- TiO2 [P6422], -3% biaxial strain in the (0001) plane: DFT-PBEsol lattice constant a 5.537 Å, lattice constant c 6.513 Å, density 2.300 g/cm³, mean distance to the nearest neighbour 1.801 Å, shortest distance from O to its first shell of neighbours 1.801 Å, longest distance from O to its first shell of neighbours 1.801 Å; vs experiment: unstrained TiO2 (phase not stated): density 4.24 g/cm³ (given as specific gravity)
- RhCo [P-6m2], +2% (0001) biaxial strain: DFT-PBEsol lattice constant a 2.672 Å, lattice constant c 4.092 Å, density 10.62 g/cm³, mean distance to the nearest neighbour 2.562 Å, shortest distance from Co to its first shell of neighbours 2.562 Å, longest distance from Co to its first shell of neighbours 2.672 Å
- LiCuS [P6$_3$/mmc], +1% (0001) biaxial strain: DFT-PBE lattice constant a 3.917 Å, lattice constant c 6.921 Å, density 3.704 g/cm³, mean distance to the nearest neighbour 2.457 Å, shortest distance from S to its first shell of neighbours 2.261 Å, longest distance from S to its first shell of neighbours 2.261 Å
- TiPd$_4$AlI$_2$ [Imm2], -1.2% (001) biaxial strain: PBE+D3(BJ) lattice constant a 3.806 Å, lattice constant b 4.004 Å, lattice constant c 20.86 Å, density 7.882 g/cm³, mean distance to the nearest neighbour 2.658 Å, shortest distance from Pd to its first shell of neighbours 2.526 Å
- LiCo$_2$GaO$_4$ [C2/m], P = 4 GPa: DFT-PBEsol lattice constant a 10.85 Å, lattice constant b 2.798 Å, lattice constant c 5.043 Å, density 5.912 g/cm³, mean distance to the nearest neighbour 1.923 Å, shortest distance from Ga to its first shell of neighbours 2.095 Å
- CdSbSnBr [Pmmn], +0.75% uniaxial strain along [010]: DFT-PBEsol lattice constant a 4.069 Å, lattice constant b 4.284 Å, lattice constant c 12.57 Å, density 6.558 g/cm³, mean distance to the nearest neighbour 3.029 Å, shortest distance from Cd to its first shell of neighbours 2.947 Å
- Li$_3$SiC$_2$ [Imm2]: DFT-PBE lattice constant a 3.971 Å, lattice constant b 5.649 Å, lattice constant c 16.28 Å, density 1.327 g/cm³, mean distance to the nearest neighbour 1.872 Å
- InGaTe2 [I222], -1.5% biaxial strain in the (001) plane: DFT-PBE lattice constant a 6.901 Å, lattice constant b 8.272 Å, lattice constant c 8.615 Å, density 5.939 g/cm³, mean distance to the nearest neighbour 2.893 Å, shortest distance from Te to its first shell of neighbours 2.685 Å
- SnGe$_2$O$_6$ [C2/c], +0.5% (001) biaxial strain: DFT-PBEsol lattice constant a 10.10 Å, lattice constant b 9.083 Å, lattice constant c 5.609 Å, density 4.934 g/cm³, mean distance to the nearest neighbour 1.781 Å, shortest distance from Sn to its first shell of neighbours 1.993 Å
- Ga4AlP4As [Imm2], -1.6% biaxial strain in the (001) plane: DFT-PBEsol lattice constant a 3.819 Å, lattice constant b 3.820 Å, lattice constant c 27.80 Å, density 4.133 g/cm³, mean distance to the nearest neighbour 2.355 Å, shortest distance from Al to its first shell of neighbours 2.357 Å
- TiNbCSi [R3m], at 2.5 GPa: DFT-PBE lattice constant a 3.067 Å, lattice constant c 19.86 Å, density 5.571 g/cm³, mean distance to the nearest neighbour 2.280 Å, shortest distance from Nb to its first shell of neighbours 2.184 Å, longest distance from Nb to its first shell of neighbours 2.184 Å
- TaAs (tantalum arsenide) [I4$_1$md]: DFT-PBE lattice constant a 3.465 Å, lattice constant c 11.75 Å, density 12.05 g/cm³, mean distance to the nearest neighbour 2.624 Å; vs experiment: a = 3.431, c = 11.625 Å